Calculated properties

CaY2InC (P4/mmm, no. 123) by DFT-r2SCAN => phonon-limited basal-plane resistivity at 300 K 112.8 μΩ-cm, phonon resistivity ρph parallel to c at T = 300 K 185.2 μΩ-cm, electron-phonon coupling parameter 0.762, electron mean free path at 300 K 1.907 nm
MoNi3 (Pm-3n, no. 223) by DFT-r2SCAN => volume per atom 11.8 Å^3/atom; vs experiment: MoNi3 (Pmmn): volume = 11.90 Å³/atom (diffraction)
NaMg2AlS4 (I-42m), +2.4% biaxial strain in the (100) plane by DFT-PBEsol => calculated band gap 3.10 eV
Ca2PdIn (P4/mmm) by DFT-PBEsol => compression modulus 48 GPa
Pd7Te (Fm-3m, no. 225) by vdW-DF3-opt1 => volume per atom 15.6 Å^3/atom
Ti4Ru (R-3m, no. 166) by DFT-PBEsol => heat of formation -0.33 eV per atom
Sc2WN4 (Fddd, no. 70) by DFT-HSE06 => a-axis length 6.258 Å, unit-cell edge length b 9.987 Å, c 11.53 Å, calculated density 6.077 g/cm3, nearest-neighbor distance averaged over all atoms 1.929 Å, mean nearest-neighbour (NN) distance of tungsten for a coordination number of 4 1.848 Å
LuMoN3 (Ama2, no. 40) by DFT-PBEsol => compression modulus 140 GPa
Sr2Ni2Ru2Si3Ge (C2, no. 5), -0.75% equibiaxial strain in (001) by DFT-HSE06 => density of states within about 0.2 eV of the Fermi energy 0.241 states/eV per atom, elastic strain energy 1.190 meV/atom, direction-averaged in-plane stress σip (positive for tension) -1.518 GPa
GeBi2Te4 (R3m) by DFT (LDA) => calculated lowest direct bandgap 0.404 eV; vs experiment: GeBi2Te4 (alloy, R-3m): band gap = 0.18 eV (10 K, photon-energy-dependent ARPES)
Y3Fe2Zn (P4/mmm, no. 123) by DFT-PBEsol => volume per atom 19.7 Å^3/atom
SnSi2 (C2/m, no. 12) by DFT (LDA) => calculated lowest direct bandgap 0.546 eV
Ta2PtCu3 (R-3m, no. 166), in the Ta2PtAl3 lattice by DFT-HSE06 => density of states within about 0.2 eV of the Fermi energy 0.645 states/eV per atom
ZnPtPd2 (P4/mmm, no. 123) by DFT-HSE06 (remark: doubtful) => Fermi velocity averaged over the Fermi surface 4.720 10⁵ m/s
Zr6NiGa2 (P-62m, no. 189) by PBEsol+DMFT => calculated band gap 0.00 eV
stannite-type Cu2CdSnSe4, -1.2% equibiaxial strain in (100) by DFT-PBEsol (remark: without LO-TO splitting) => maximum zone-center phonon frequency (no LO-TO splitting) 227 cm-1